First-principles data

| Formula | Space group | Case | Method | Remark | Conduction band minimum below the vacuum level [eV] | measured |
|---|---|---|---|---|---|---|
| Si₃H | - | isolated sheet, with F for the outermost H | GGA-PBEsol | - | 5.82 | - |
| ScSbSe₂Te | - | isolated sheet | GGA-PBE | doubtful | 4.72 | - |
| ScBiSeTe₂ | - | neutral antisite selenium on the tellurium sublattice (next to 2 Bi and 1 Sc) in a sheet, 20-atom cell | GGA-PBE | doubtful | 4.64 | - |
| (112̄0)-oriented trigonal LiAg₂Cl₂Br surface | #156 | 7.7 Å film | HSE | - | 3.67 | - |
| (112̄0)-oriented trigonal Ga₂InAs₂Sb surface | #156 | 4.3 Å film | r2SCAN+D3(BJ) | - | 3.67 | - |
| Zn6SeTe5 | C2 | (100) surface, 19.1 Å film | HSE06@PBE | - | 3.36 | - |
| TiZnO₂Cl₂ | - | bromine dopant on a chlorine site (next to 2 Ti) in a sheet, 1 in 8 | SCAN | doubtful | 5.24 | - |
| (112̄0)-oriented trigonal SnPb₂S₂Te surface | #156 | 4.3 Å film | GGA-PBEsol | - | 3.25 | - |
| (100)-oriented tetragonal CoLiPO₄ surface | #82 | 7.1 Å film | GGA-PBEsol | - | 5.43 | - |
| MoTe₂ | - | isolated sheet | WC | - | 3.77 | - |
| (010)-oriented monoclinic HfAgRbTe₃ surface | #11 | 12.5 Å film | GGA-PBE | - | 3.50 | - |
| (112̄0)-oriented trigonal AlInNSb surface | #156 | 3.9 Å film | optB88-vdW | - | 3.80 | - |
| (010)-oriented orthorhombic ordered Sn₀.₅Ge₀.₂₅Si₀.₂₅O₂ surface | #35 | 9.6 Å film | GGA-PBE | - | 6.31 | - |
| (112̄0)-oriented trigonal SnC surface | #156 | 3.6 Å film | DFT-LDA | - | 4.09 | - |
| GeSb₂Te₄ | - | isolated sheet | GGA-PBE | doubtful | 4.10 | - |
| 2H-SnS2 | P-3m1 | sheet, 2 layers | r2SCAN+D3(BJ)-ATM | - | 5.16 | SnS2 (P-3m1): electron affinity 4.2 eV |
| (010)-oriented orthorhombic AlGa₂As₃ surface | #44 | 12.2 Å film | BLYP+D3(BJ) | - | 3.63 | - |
| Bi2Te2S | R-3m | sheet, 3 layers | DFT-LDA | - | 4.90 | - |
| (010)-oriented m-ZrO₂ surface | - | 5.2 Å film | GGA-PBE | - | 1.70 | ZrO2 (phase not stated): electron affinity 2.07 eV |
| (110)-oriented tetragonal ordered RbBr₀.₅I₀.₅ surface | #123 | 10.6 Å film | HSE06@PBE | - | 1.39 | - |
| (112̄0)-oriented trigonal In₂NP surface | #156 | 3.9 Å film | GGA-PBE | - | 3.82 | - |
| (112̄0)-oriented ferroelectric TaLiO₃ surface | #161 | 7.8 Å film | GGA-PBE | - | 3.91 | - |
| tetragonal PbF₄ | #139 | isolated sheet, 3 layers | r2SCAN+rVV10 | - | 8.47 | - |
| (010)-oriented orthorhombic PbCsBr₃ surface | #62 | 6.8 Å film | HSE | - | 2.15 | - |
| β-InSe | - | isolated sheet, 1 layer | PBE0@PBE | - | 3.81 | InSe (layered, R3m): electron affinity 4.45 eV (few layers) |
| rock-salt CsCl | Fm-3m | (110) surface, 12.2 Å film | GGA-PBEsol | - | 1.25 | - |
| trigonal PtS₂ | #164 | isolated sheet, 4 layers | rSCAN | - | 5.08 | - |
| (010)-oriented orthorhombic AlIn₂P₂Sb surface | #44 | 8.6 Å film | DFT-LDA | - | 4.24 | - |
| (110)-oriented zinc blende MgTe surface | - | 4.6 Å film | HSE06@PBE | - | 2.83 | - |
| (112̄0)-oriented rhombohedral InScO₃ surface | #161 | 8.0 Å film | vdW-DF-cx | - | 4.01 | - |
| (001)-oriented orthorhombic AlSc₂N₃ surface | #71 | 9.2 Å film | GGA-PBEsol | - | 2.49 | - |
| (112̄0)-oriented rhombohedral ordered Cd₀.₂Hg₀.₂Zn₀.₆S surface | #160 | 5.9 Å film | GGA-PBEsol | - | 4.03 | - |